First-principles data

Compound & Symmetry & Functional & Result & measured \\
\hline
WBaO₄ & P2₁, No. 4 & PBE0 & theoretical least direct gap 5.20 eV; density 7.02 g/cm³ & WBaO4 (tetragonal, I41/a): density = 6.4 g/cm³ \\
TlCdI3 & Pnma & HSE06 & theoretical least direct gap 2.92 eV & - \\
Lu3GaO6 & P21/c & HSE06 & theoretical least direct gap 6.15 eV & - \\
ThAsO₄Cl & Cmcm, No. 63 & HSE06 & theoretical least direct gap 5.54 eV & - \\
NiO & P63/mmc & r²SCAN+U & theoretical least direct gap 3.43 eV & NiO (R-3m): band gap = 4.0 eV (powder, O K-edge x-ray emission and absorption) \\
bandylite (CuH₄BO₄Cl) & - & r²SCAN+rVV10 & theoretical least direct gap 1.12 eV & - \\
Li3TaO4 & P63mc & HSE06 & theoretical least direct gap 7.10 eV; density 4.92 g/cm³ & Li3TaO4 (alloy, Fm-3m): smallest direct gap = 4.95 eV (diffuse reflectance) \\
Na₁₂O₅Cl₂ & I4/mmm, No. 139 & HSE06 & theoretical least direct gap 3.59 eV & - \\
BaMnSi2O6 & Pmn21 & r²SCAN+U & theoretical least direct gap 3.19 eV & - \\
PdFeKF₆ & P4mm, No. 99 & r²SCAN+U & theoretical least direct gap 0.16 eV & - \\
AgTl₂I₃ & R-3, No. 148 & HSE06 & theoretical least direct gap 3.29 eV & - \\
K₄Cs₂SbP & P4/mmm, No. 123 & HSE06 & theoretical least direct gap 1.87 eV & - \\